DFT results

tetragonal Ag₂Na₂SeTe (space group P4mm, tetragonal)
functional: GGA-PBEsol
B0: 36 GPa

fcc Co
functional: r²SCAN
B0: 216 GPa
observed: bulk modulus = 182 GPa (300 K)

cubic AlCo₄CuSe₈ (space group F4̄3m, cubic)
functional: SevenNet-l3i5 (machine-learned potential)
B0: 84 GPa

triclinic Br₅Cl₅CsRbSn₄ (space group P1, triclinic)
functional: GGA-PBEsol
B0: 18 GPa

Li2TaNbO6 (space group R3)
functional: GGA-PBE
B0: 111 GPa

cubic Cs₂H₆Mn (space group Fm3̄m, cubic)
functional: GGA-PBE
B0: 11 GPa

CuAu-ordered GaInSb₂ (space group P4̄m2, tetragonal)
functional: SevenNet-l3i5 (machine-learned potential)
B0: 32 GPa

cubic CdGa₄MgO₈ (space group F4̄3m, cubic)
functional: GGA-PBEsol
B0: 174 GPa

trigonal Ga₂SeTe (space group P3m1, trigonal)
functional: PET-OMat-S+D3(BJ) (machine-learned potential)
B0: 29 GPa

monoclinic GeMn₂Si (space group P2₁, monoclinic)
functional: PET-OMat-S (machine-learned potential)
B0: 110 GPa

triclinic Cd₆S₆SeTe₃Zn₄ (space group P1, triclinic)
functional: Stillinger-Weber (force field)
B0: 66 GPa

Lu2FeNi3B4C2 (space group C222)
functional: PET-OMat-S (machine-learned potential)
B0: 189 GPa